orthorhombic cesium cadmium telluride (Cs$_{2}$CdTe$_{2}$) (space group Ibam, orthorhombic), (010) surface by HSE06, as a correction to r²SCAN+rVV10 → ionization energy I from DFT-HSE06 4.02 eV, electron affinity χ calculated with HSE06 1.04 eV
1T-IrTe$_{2}$ by r²SCAN+rVV10 → density 10.15 g cm⁻³, energy relative to competing phases 36 meV atom⁻¹, cohesion energy 4.46 eV atom⁻¹, total density of states (TDOS) at E$_{F}$ 0.57 per eV per atom [measured: density 10.3 g/cm³ (X-ray density)]
SrV4O9 (space group P4/n) by r²SCAN+rVV10 → net magnetic moment μ 0.0 Bohr magnetons per atom
rhombohedral Li-Cu-Al compound Li$_{3}$Cu$_{3}$Al$_{2}$ (space group R3m, rhombohedral) by r2SCAN → average formation energy E$_{f}$ for a vacancy set 0.59 eV
monoclinic calcium vanadium oxide (Ca$_{2}$V$_{3}$O$_{8}$) (space group C2/m, monoclinic), u: 8.0, double counting: following, kelvin: 600 by r²SCAN+DMFT at 600 K with U = 8 eV → DMFT magnetic-ion character of the band-edge states (lesser of the two edge values, 0 if there is no gap or a broad band defines it) 84 %
monoclinic NaCd$_{11}$(CN$_{2}$)$_{12}$ (space group C2/m, monoclinic), (101) surface by r2SCAN → workfunction 5.3 eV
normal spinel ZnV$_{2}$O$_{4}$, (100) surface by r2SCAN → r²SCAN adsorption energy E$_{ads}$ of molecularly adsorbed NH$_{3}$ -1.29 eV
hexagonal scandium cobalt silicide (Sc$_{2}$Co$_{3}$Si) (space group P6$_{3}$/mmc, hexagonal) by r2SCAN → bulk modulus B 137 GPa
Sr5Al9 (space group R-3m) by r2SCAN → bulk modulus B 46 GPa
orthorhombic gallium aluminum oxide (GaAlO$_{3}$) (space group Pna2$_{1}$, orthorhombic) by HSE06 → calculated bandgap energy 5.5 eV [measured: GaAlO3 (alloy, R-3c): band gap 6.45 eV (film, XPS energy-loss onset)]
Bi14CrO24 (space group P1) by r²SCAN+rVV10 → atomic volume 16 A^3/atom
orthorhombic Tb$_{2}$SiO$_{4}$Se (space group Pbcm, orthorhombic) by r2SCAN (remark: 4f moments left out) → net magnetic moment μ 0.0 Bohr magnetons per atom
orthorhombic yttrium indium nitride (YInN$_{2}$) (space group Pmma, orthorhombic) by G0W0@r²SCAN → calculated E$_{g}$^QP (G₀W₀) 1.34 eV
orthorhombic yttrium scandium oxide (YScO$_{3}$) (space group Ibca, orthorhombic) by DD-RSH-CAM with spin-orbit coupling → calculated bandgap energy 6.9 eV [measured: YScO3 (amorphous): band gap 6.0 eV (film)]
Nb3Mo7 (space group C2/m), (001) surface by r²SCAN+rVV10 → surface energy γ 3.5 J m-2
monoclinic Zn$_{2}$Fe(PO$_{4}$)$_{2}$ (space group P2$_{1}$/c, monoclinic) by r²SCAN+U → bulk modulus B 79 GPa
tetragonal lanthanum indium hydride (La$_{2}$InH$_{2}$) (space group I4/mmm, tetragonal) by r2SCAN → density 6.11 g cm⁻³, energy relative to competing phases -20 meV atom⁻¹, cohesion energy 3.71 eV atom⁻¹, total density of states (TDOS) at E$_{F}$ 0.31 per eV per atom
triclinic scandium aluminum iridium oxide (Sc$_{17}$AlIr$_{6}$O$_{36}$) (space group P1, triclinic) by r²SCANh → calculated bandgap energy 3.5 eV
hexagonal La-Hg compound LaHg$_{5}$ (space group P-62m, hexagonal) by r2SCAN → net magnetic moment μ 0.0 Bohr magnetons per atom
hexagonal Ta-Mn-Fe compound Ta$_{2}$MnFe$_{3}$ (space group P6$_{3}$/mmc, hexagonal) by r2SCAN → density 11.97 g cm⁻³, energy relative to competing phases 26 meV atom⁻¹, cohesion energy 5.60 eV atom⁻¹, total density of states (TDOS) at E$_{F}$ 0.76 per eV per atom
monoclinic titanium tantalum oxide (Ti$_{4}$TaO$_{8}$) (space group C2/m, monoclinic), (20-1) surface by r²SCAN+U+rVV10 → surface energy γ 0.9 J m-2
In3AsO7 (space group C2221) by a learned potential, harmonic, on a structure that the potential relaxed and DFT didn't → lowest zone-center optical phonon frequency (MLIP, imaginary shown as negative) 49 cm^-1, MLIP highest zone-center phonon frequency without the non-analytical correction 903 cm^-1, MLIP-predicted frequency of the softest cell-doubling mode (negative for an unstable mode) -71 cm^-1, wavenumber of the largest imaginary mode from a machine-learned force field (written as negative, 0 if absent) -71 cm^-1, highest phonon frequency from a machine-learned interatomic potential 903 cm^-1
orthorhombic barium platinum germanide (BaPtGe$_{2}$) (space group Cmcm, orthorhombic) by r2SCAN → ΔE$_{f}$ -0.8 eV atom⁻¹
cubic Pt-In-Sn compound PtInSn (space group F-43m, cubic) by r2SCAN → net magnetic moment μ 0.0 Bohr magnetons per atom